DFT results

[DFT (LDA)] cementite (Fe3C) (space group Pnma): lattice parameter along the a axis = 4.823 angstrom, b = 6.499 angstrom, length of lattice vector c = 4.290 angstrom; vs observed: a = 5.084, b = 6.753, c = 4.516 Å (260 K, diffraction, on the paper's own axes)